DFT results

Compound	Space group	Case	Method	Remark	Volume per atom [Å³ per atom]	experiment
GaAlAsP	I212121	-	DFT (PBEsol)	-	21.5	-
ordered Mg0.25Zn0.75S	R-3m	-	DFT (r2SCAN)	-	16.6	-
rock-salt RbF	Fm-3m	-	SCAN	-	22.1	volume 22.43 Å³/atom (diffraction)
RbV3O8	P21/m	-	PBE+U	-	15.0	-
Y2Mn2AlSb	Amm2	-	SevenNet-l3i5 (machine-learned potential)	-	21.6	-
silicon carbide	Imm2	-3% biaxial strain in the (001) plane	Tersoff (force field)	doubtful: it relaxed to a cell whose proportions differ from the given one's by over 8%	10.2	unstrained SiC (R3m): volume 10.34 Å³/atom (diffraction)
Si2GeO6	C222	-2% biaxial strain in the (001) plane	DFT (PBE)	-	14.6	-
Ga6AlP7	R3m	+2% uniaxial strain along [11-20]	DFT (PBE)	-	21.1	-
gray arsenic	R-3m	+1.2% uniaxial strain along [1-100]	PBE+D4	-	21.0	unstrained As (R-3m): volume 21.33 Å³/atom (78 K, diffraction)
h-MgO	P63/mmc	at 8 GPa	DFT-LDA	-	10.2	MgO (Fm-3m) at ambient pressure: volume 9.28 Å³/atom (77 K, diffraction)
Ge5C	I-4m2	-	GFN1-xTB (tight binding)	-	20.2	-
K2NiF4-type K2CoF4	I4/mmm	-	SevenNet-0 (machine-learned potential)	-	16.0	-